DFT results

According to GGA-PBE, PbSi4C5 (R3m, no. 160) has a ΔH_f of 0.25 eV/atom.

According to r²SCAN, CsRbSn2I6 (P4/mmm, no. 123) (remark: doubtful: it includes the strain energy of another functional's geometry) has a ΔH_f of -1.15 eV/atom.

At the PET-OMat-S (machine-learned potential) level, Al3N2P (P3m1, no. 156) shows a ΔH_f of -0.90 eV/atom.

At the GGA-PBEsol level, Pb2ZrTiO6 (Amm2) shows a ΔH_f of -2.49 eV/atom.

According to LDA, Sc2InGa2N5 (R3m) has a ΔH_f of -1.27 eV/atom.

According to PET-OMAD-S (machine-learned potential), a 2D sheet of Pt2SSe3 has a ΔH_f of -0.38 eV/atom.

At the r²SCAN level, Ge11Sn (P3m1, no. 156) shows a ΔH_f of 0.03 eV/atom.

According to revPBE, ZrWNbC3 (P3m1, no. 156) (remark: doubtful: it includes the strain energy of another functional's geometry) has a ΔH_f of -0.49 eV/atom.

According to revPBE, Ag2In (P6_3/mmc, no. 194) has a ΔH_f of -0.01 eV/atom.

At the PW91 level, ScAlGa2N4 (Pm, no. 6) shows a ΔH_f of -0.99 eV/atom.

At the PET-OMAD-S (machine-learned potential) level, MoSeTe (P6_3mc, no. 186) (remark: doubtful: it includes the strain energy of another functional's geometry) shows a ΔH_f of -0.46 eV/atom.

At the BLYP level, Ba2TiSnO6 (P4/mmm, no. 123) (remark: doubtful: it includes the strain energy of another functional's geometry) shows a ΔH_f of -2.69 eV/atom.

According to GGA-PBE, Co4HfZrSi4 (C2/m) has a ΔH_f of -0.76 eV/atom.

At the GGA-PBEsol level, M'-YTaO4 (P2/c) (started as Pc) shows a ΔH_f of -3.34 eV/atom. Experimentally, it has a formation enthalpy of -2067 kJ/mol (M' monoclinic, powder, 298 K, oxide melt solution calorimetry with literature oxide enthalpies).

At the GGA-PBEsol level, InAl3O6 (Cm, no. 8) shows a ΔH_f of -2.69 eV/atom.

At the GGA-PBEsol level, Y6GaAlN8 (C2/m, no. 12) shows a ΔH_f of -1.46 eV/atom.

According to PBE+U, Rb2CrO3 (Cmce, no. 64) has a ΔH_f of -1.97 eV/atom.

According to revPBE, Nb2VRe (P2/m, no. 10) (remark: doubtful: it includes the strain energy of another functional's geometry) has a ΔH_f of -0.12 eV/atom.

At the r²SCAN level, SrCaSn2O6 (P4/mmm) (remark: doubtful: it includes the strain energy of another functional's geometry) shows a ΔH_f of -2.46 eV/atom.

At the SevenNet-0 (machine-learned potential) level, Ge9Si (R3m, no. 160) shows a ΔH_f of 0.00 eV/atom.

At the PBE+U level, CsCrW2O8 (Pccm, no. 49) shows a ΔH_f of -2.08 eV/atom.

According to GGA-PBEsol, Ga2NAs (P-4m2) has a ΔH_f of -0.17 eV/atom.

According to vdW-DF2, Ba2LaLi3O7 (Pmmm) has a ΔH_f of -2.47 eV/atom.

At the GGA-PBEsol level, ZrTeS5 (Amm2, no. 38) shows a ΔH_f of -0.40 eV/atom.

At the GGA-PBE level, La2WMoN6 (Pmm2, no. 25) shows a ΔH_f of -0.96 eV/atom.

At the r²SCAN level, Ba2BiTaO6 (P4/mmm, no. 123) (remark: doubtful: it includes the strain energy of another functional's geometry) shows a ΔH_f of -2.61 eV/atom.

According to PET-OMat-S (machine-learned potential), MoFeB (Fmmm, no. 69) has a ΔH_f of -0.18 eV/atom.

At the GGA-PBE level, TaBGe2 (R3m, no. 160) shows a ΔH_f of 0.57 eV/atom.

According to MACE-MPA-0 (machine-learned potential), Ru2CoPtSi8 (R3m, no. 160) (remark: doubtful: it relaxed to a cell whose proportions differ from the given one's by over 8%) has a ΔH_f of -0.37 eV/atom.

According to MACE-MPA-0 (machine-learned potential), RuNiSi4 (P4/mmm, no. 123) (remark: doubtful: it relaxed to a cell whose proportions differ from the given one's by over 8%) has a ΔH_f of -0.37 eV/atom.

According to r2SCAN+D3(BJ), Rb4GaVF12 (P-3m1, no. 164) has a ΔH_f of -3.08 eV/atom.

According to GGA-PBEsol, potassium arsenite (KAsO2) (R-3m, no. 166) has a ΔH_f of -1.10 eV/atom.